CdBiS2Cl (C2/m), neutral Cl interstitial, 30-atom cell by TASK => calculated largest gap near EF 1.994 eV, calculated HOMO-LUMO gap 0.000 eV
ordered Mg0.5Zn0.5S (P-4m2), neutral He interstitial, under +1.5% of biaxial strain in the (001) plane, 32-atom cell by HSE06 => calculated largest gap near EF 3.796 eV, calculated HOMO-LUMO gap 3.796 eV
Te2SeO7, vanadium substituting for Te in a sheet, 1 in 8 by mBEEF => calculated largest gap near EF 1.339 eV, calculated HOMO-LUMO gap 1.339 eV
wurtz-stannite Ag2CdGeS4, C substituting for Ge, 1 in 4 by r2SCAN => calculated largest gap near EF 1.044 eV, calculated HOMO-LUMO gap 1.044 eV [expt.: undoped Ag2CdGeS4 (Pna21): band gap 2.32 eV (UV/vis/NIR diffuse reflectance)]
ordered InAs0.5Sb0.5 (I-42d), P substituting for As, 1 in 8 by HSE06 => calculated largest gap near EF 0.283 eV, calculated HOMO-LUMO gap 0.283 eV [expt.: InAs0.5Sb0.5 (alloy, zinc blende, F-43m): band gap 0.11 eV (film, 5 K, magneto-infrared transmission)]
Y4Sc3InN8 (Imm2), La substituting for Y (site 2 of 4), 1 in 8 by r²SCAN+D3(BJ)-ATM (remark: doubtful: the cells may differ in a second way, such as a distortion that only some of them made, so their differences needn't come from the stated change) => calculated largest gap near EF 0.900 eV, calculated HOMO-LUMO gap 0.900 eV
NbVI6 (P-31m) by HSE06+D3(BJ) => calculated largest gap near EF 0.875 eV, calculated HOMO-LUMO gap 0.875 eV, maximum local spin moment 2.553 Bohr magnetons
Ga2Al5BAs8 (Fmm2), neutral Al antisite on the As site (site 1 of 4), 32-atom cell by HSE06 => calculated largest gap near EF 0.690 eV, calculated HOMO-LUMO gap 0.000 eV
SrSn2Te3 (C2/m), S substituting for Te (site 1 of 2), 1 in 15 by optB86b-vdW (remark: doubtful: the cells may differ in a second way, such as a distortion that only some of them made, so their differences needn't come from the stated change) => calculated largest gap near EF 1.079 eV, calculated HOMO-LUMO gap 1.079 eV
PbGe2Br6 (R-3m), neutral Ge antisite on the Pb site, 36-atom cell by HSE06 (remark: doubtful: the cells may differ in a second way, such as a distortion that only some of them made, so their differences needn't come from the stated change) => calculated largest gap near EF 2.935 eV, calculated HOMO-LUMO gap 2.935 eV
gurimite (barium orthovanadate) by HSE06 => calculated largest gap near EF 5.394 eV, calculated HOMO-LUMO gap 5.394 eV [expt.: optical gap 3.57 eV (powder, diffuse reflectance edge)]
La2GeS5 (Pbam), neutral Ge monovacancy, 32-atom cell by HSE06 => calculated largest gap near EF 0.401 eV, calculated HOMO-LUMO gap 0.401 eV, total spin moment per cell 0.000 Bohr magnetons, maximum local spin moment 0.000 Bohr magnetons